Task: estimate the optB88-vdW result for HfMn2Pt9 (P-3m1).
Answer: magnetization M 0.7 Bohr magnetons per atom

Q: What does HSE06 give for Sc2TiCu3 (Cmmm)?
A: The magnetization M is 0.3 Bohr magnetons per atom.

Q: What does vdW-DF2 give for Ba2VO4 (I4/mmm) (+2% biaxial strain in the (100) plane)?
A: The magnetization M is 0.1 Bohr magnetons per atom.

Q: What does HSE06 give for AuCo4Sc (F-43m)?
A: The magnetization M is 1.1 Bohr magnetons per atom.

Task: estimate the r2SCAN result for Mn2FeCoAl8 (I4/mmm).
Answer: magnetization M 0.5 Bohr magnetons per atom

Q: What does HSE06 give for Fe2MgO3 (C2/m) (at 1.5 GPa) (remark: not the ground state; doubtful)?
A: The magnetization M is 0.0 Bohr magnetons per atom.

Task: estimate the LDA (VWN) result for hexagonal GeMn3 (+2.4% biaxial strain in the (0001) plane, other dimensions held).
Answer: magnetization M 2.3 Bohr magnetons per atom
In the lab, unstrained GeMn3 (D0_22, I4/mmm) shows a saturation moment per atom of 0.23 μB (298 K, composition Mn3.4Ge).

Q: What does PBEsol give for Cl3CoTl (P6_3/mmc) (-2.4% biaxial strain in the (10-10) plane, other dimensions held)?
A: The magnetization M is 0.6 Bohr magnetons per atom.

Q: What does PBEsol give for MnCo2Al (Fm-3m) (-1.2% biaxial strain in the (111) plane)?
A: The magnetization M is 1.0 Bohr magnetons per atom.
As measured, unstrained MnCo2Al (Fm-3m) has a saturation moment per atom of 1 μB.

Q: What does mBEEF give for Cd2Fe3Si (R-3m)?
A: The magnetization M is 1.2 Bohr magnetons per atom.

Task: estimate the TASK result for MnIn2S2Se2 (P1) (on the lattice of MnGa2S2Se2).
Answer: magnetization M 0.7 Bohr magnetons per atom

Q: What does PBEsol+SOC give for GdO4Ta (P2/c) (+3% shear strain between [010] and [100])?
A: The magnetization M is 1.2 Bohr magnetons per atom.
In the lab, unstrained GdO4Ta (C2/c) shows a saturation moment per atom of 1.147 μB (powder, saturating magnetisation at 2 K and 9 T).

Task: estimate the LDA result for defect chalcopyrite Ga2MnSe4 (-1.2% biaxial strain in the (001) plane).
Answer: magnetization M 0.7 Bohr magnetons per atom

Task: estimate the rVV10 result for ordered CrSe1.5S0.5 (Cm) (remark: doubtful).
Answer: magnetization M 0.0 Bohr magnetons per atom

Task: estimate the MVS result for CuFeO6Sr2 (R-3) (on the lattice of Sr2FeAuO6).
Answer: magnetization M 0.5 Bohr magnetons per atom

Q: What does PBEsol give for wolframite-type MoNiO4 (P2/c) (-3% biaxial strain in the (001) plane, other dimensions held) (remark: not the ground state)?
A: The magnetization M is 0.3 Bohr magnetons per atom.

Task: estimate the rVV10 result for Fe2I6Sn (C2/m).
Answer: magnetization M 0.9 Bohr magnetons per atom

Q: What does HLE17 give for FeTaF6 (Fm-3m)?
A: The magnetization M is 0.4 Bohr magnetons per atom.

Task: estimate the rev-vdW-DF2 result for LaPdNi4 (Cmmm).
Answer: magnetization M 0.2 Bohr magnetons per atom

Task: estimate the PBEsol result for Al2Co2GaIr (I4/mmm).
Answer: magnetization M 0.1 Bohr magnetons per atom

Task: estimate the WC result for Mn3Sn (P4mm).
Answer: magnetization M 0.0 Bohr magnetons per atom

Q: What does SCAN give for L12 MnPt3 (Pm-3m) (+1% biaxial strain in the (111) plane)?
A: The magnetization M is 1.1 Bohr magnetons per atom.
Experimentally, unstrained MnPt3 (Cu3Au type, Pm-3m) has a saturation moment per atom of 1.03 μB (77 K).

Task: estimate the LDA result for Co4Ge2Mn3 (P-3m1).
Answer: magnetization M 1.3 Bohr magnetons per atom

Q: What does LDA+U give for CrGa2Se4 (P-3m1) (on the lattice of CrGa2S4)?
A: The magnetization M is 0.5 Bohr magnetons per atom.